Computed values

crystal & space group & case & functional & result & observed \\
\hline
Be3N2 & P63/mmc & +1.2% biaxial strain in the (0001) plane & PET-OMAD-S (machine-learned potential) & atomic volume 6.9 Å^3/atom & unstrained Be3N2 (Ia-3): volume = 6.75 Å³/atom (diffraction) \\
Ru$_{2}$AlTi & C2/m & - & HISS & density of states within about 0.4 eV of the Fermi energy 0.406 states/eV per atom & - \\
SnGe$_{3}$SeTe$_{3}$ & R3m & - & PET-OMAD-S (machine-learned potential) & formation enthalpy -0.17 eV per atom & - \\
WN$_{2}$ & Fd$\bar{3}$m & - & DFT-PBEsol & calculated E$_{gap}$ 0.73 eV & - \\